Computed values

According to PBEsol, PuBr3 (space group P63/m) has a lattice parameter a of 7.792 angstrom, a lattice parameter c of 4.270 angstrom, a theoretical density of 7.156 g/cm³, a mean NN distance of 2.974 angstrom and an average bond length from Pu to its 9 closest atoms of 3.009 angstrom. When PuBr3 (orthorhombic, Cmcm) is measured, the density is 6.69 g/cm³ (293 K).
According to AM05, a H-on-O substitution (HO) in CaZrTeO6 (space group P312) (1 in 18) has a total spin moment m_s of the cell of 0.997 μ_B and a largest single-site spin moment (m_max) of 0.189 μ_B.
At the PET-OMat-S (machine-learned potential) level, La2Pd3Zn6 (space group P-62m) shows a formation enthalpy of -0.5 eV atom⁻¹.
According to r2SCAN, Cu substituting for Hg in Hg2ZnS3 (space group C2) (1 in 8) has a computed widest DOS gap near the Fermi level E_F of 1.275 eV and a computed HOMO-LUMO energy gap ΔE_HL of 0.293 eV.
At the r2SCAN-L level, Mg3AuZn8 (space group Cm) shows a mean density of states in a window of roughly ±0.4 eV centred on E_F of 0.234 states/eV per atom.
According to HSE06, Ni2Cu3In5 (space group Cm) has a computed bandgap energy of 0.0 eV.
At the AM05 level, the PdNiSn2 (10-10) surface (space group P-3m1) (13.9 Å film) shows a WF of 4.0 eV.
At the r2SCAN level, the Sr2HfSnO6 (100) surface (space group I4/m) (8.5 Å film) shows an EA of 3.2 eV.
According to r2SCAN, the (100) surface of AlB2As3 (space group I-4m2) (5.3 Å film) has a mean NN distance of 2.105 angstrom, an extent of the slab's atomic coordinates along the surface normal of 4.353 angstrom and a shortest interatomic contact of 1.789 angstrom.
According to r2SCAN, the CrMn2Al (110) surface (space group P4/mmm) (8.0 Å film) (remark: doubtful) has a total magnetic moment per atom of 0.7 μB/atom.
At the PBEsol level, MnCo3Ni4Al8 (space group I4/mmm) shows a maximum zone-centre phonon frequency ω_max of the modelled cell of 410.2 cm⁻¹, a Poisson's ratio (Voigt–Reuss–Hill average) of 0.268, a polycrystalline longitudinal sound velocity of 7.153 km/s, a transverse elastic wave velocity in the polycrystal of 4.028 km/s and a Debye temperature derived from elastic moduli of 589.8 K.
According to r2SCAN+rVV10, MgMn2Cl6 (space group C2/m) (remark: not the ground state) has an atomic volume of 22 Å^3/atom.
At the r2SCAN level, an I-on-Se substitution (ISe) in Sc5CSe4 (space group I4/m) (1 in 12) shows a mean density of states in a window of roughly ±0.4 eV centred on E_F of 0.489 states/eV per atom.
According to PBEsol, Hf5Zr3N8O4 (space group Imm2) (remark: doubtful: it relaxed to a cell whose proportions differ from the given one's by over 8%) has an atomic volume of 17 Å^3/atom.
According to r2SCAN, Cd substituting for Ag in AgInSiSe4 (space group I-4) (20% Cd) has a computed widest DOS gap near the Fermi level E_F of 1.569 eV and a computed HOMO-LUMO energy gap ΔE_HL of 0.000 eV.
According to SevenNet-l3i5 (machine-learned potential), the Mg2Si3O8 (110) surface (space group C2/m) (9.4 Å film) has an E_surf of 1.2 J/m².
According to r2SCAN, Hf3Mn2Ag (space group P4/mmm) (remark: doubtful: it includes the strain energy of another functional's geometry) has a formation enthalpy of 0.0 eV atom⁻¹.
According to LDA, Fe11Si5 (space group Pm-3m) has a mean density of states in a window of roughly ±0.4 eV centred on E_F of 0.826 states/eV per atom, a spin polarisation in the vicinity of the Fermi level of 31.72 % and a largest single-site spin moment (m_max) of 2.508 μ_B.
According to PBEsol, a neutral Ge-on-Cu antisite (5-fold site) in La2PdCu3Ge4 (space group P-4m2) (30-atom cell) has a mean density of states in a window of roughly ±0.4 eV centred on E_F of 0.386 states/eV per atom.
At the LDA level, the CaIr2GaSi (100) surface (space group P4/nmm) (4.1 Å film) shows a WF of 4.1 eV.
At the DD-r2SCANH level, a P-on-Se substitution (PSe) (site 1 of 4) in Mg3Cd3Se4Te2 (space group P3m1) (1 in 16) (remark: doubtful: the run may have ended in a false, metastable or unconverged electronic or spin state) shows a computed widest DOS gap near the Fermi level E_F of 1.744 eV, a computed HOMO-LUMO energy gap ΔE_HL of 0.000 eV, a total spin moment m_s of the cell of 0.000 μ_B and a largest single-site spin moment (m_max) of 0.039 μ_B.
At the WC level, Si6CSn5 (space group C2) (remark: doubtful: it includes the strain energy of another functional's geometry) shows a formation enthalpy of 0.3 eV atom⁻¹.
According to r2SCAN+rVV10, orthorhombic BiMnO3 has a computed bandgap energy of 0.0 eV. As measured, BiMnO3 (monoclinic distorted perovskite, C2/c) has a band gap of 0.9 eV (powder, soft X-ray emission and absorption).
According to PET-OMat-S (machine-learned potential), a neutral Na vacancy (VNa) in NaGdS2 (space group R-3m) (28-atom cell, from the pure elements) has a ΔE_f of 2.9 eV.
At the optB88-vdW level, PdNb2S6 (space group C2/m) shows a mean density of states in a window of roughly ±0.4 eV centred on E_F of 0.158 states/eV per atom.
At the PET-OMat-S (machine-learned potential) level, Hf2ZrCoCu2Al3 (space group Amm2) shows a formation enthalpy of -0.5 eV atom⁻¹.
According to HSE06, Cu6AuSn (space group P-6m2) has a mean density of states in a window of roughly ±0.4 eV centred on E_F of 0.246 states/eV per atom.
At the HSE12s level, the WTi2VC4 (11-20) surface (space group R3m) (4.5 Å film) (remark: doubtful: it includes the strain energy of another functional's geometry) shows an E_surf of 3.7 J/m².
At the r2SCAN+D3(BJ) level, a Cu-on-In substitution (CuIn) in Bi2Te3-type In2Te3 (1 in 14) shows a substitution energy E_sub of 1.7 eV.
According to MS0, Ba2CaMgCd2P2As2 (space group Cm) has a hole conductivity effective mass (directional harmonic mean) of 0.344 mₑ and an energy relative to the composition-weighted average of BaCaCdPAs and BaMgCdPAs in their Cmc21 forms of 0.071 meV/atom.
According to PBEsol, an Al-on-Si substitution (AlSi) (3-fold site) in Hf3Ni2Si4 (space group C2/m) (1 in 12) has a substitution energy E_sub of 0.8 eV.
At the HISS level, the In2Ga3AsSb4 (010) surface (space group Imm2) (4.4 Å film) shows a computed bandgap energy of 1.3 eV.